| Compound | Symmetry | Case | Method | Remark | Result | expt. |
|---|---|---|---|---|---|---|
| rhombohedral Al2TeSe | R3m | - | PBE+D3(BJ) | doubtful | unit cell dimension c 24.93 Å | - |
| ScInN2 | P4/nmm | - | DFT-PBE | without LO-TO splitting | highest optical phonon frequency at Γ 571 cm⁻¹ | - |
| trigonal MoWN2 | P-3m1 | -0.5% biaxial strain in the (0001) plane | MACE-MPA-0 (machine-learned potential) | - | total energy per atom referenced to zero strain 1.516 meV atom⁻¹; ⟨σ∥⟩ (tension positive) -4.953 GPa | - |
| orthorhombic PdCoF4 | Cmmm | - | LAK | doubtful: the run may have ended in a false, metastable or unconverged electronic or spin state | net spin moment 0.6 μB/atom | - |
| trigonal SnSiGe2 | P31m | +1.5% biaxial strain in the (0001) plane | DFT-PBEsol | - | perpendicular strain ε⊥ along the (0001) normal -0.524 % | - |
| monoclinic VTi2NbO8 | Cm | - | DFT-PBEsol | - | highest spin magnetic moment among all atomic sites 1.519 Bohr magnetons | - |
| monoclinic Ge2SeTe | Cm | Cm order with 39% unlike pairs | PET-OMat-S (machine-learned potential) | - | bulk elastic modulus 30 GPa | Ge2SeTe (alloy, R3m): bulk modulus 43 GPa (synchrotron powder XRD in a diamond anvil cell) |
| Mg2CdZn2Se5 | R3m | - | MACE-MPA-0 (machine-learned potential) | - | G_VRH 18.68 GPa; VRH Young's modulus 49.59 GPa; single-crystal elastic constant C11 78.11 GPa; single-crystal elastic constant C12 35.09 GPa; single-crystal elastic constant C13 29.32 GPa; single-crystal elastic constant C33 86.61 GPa | - |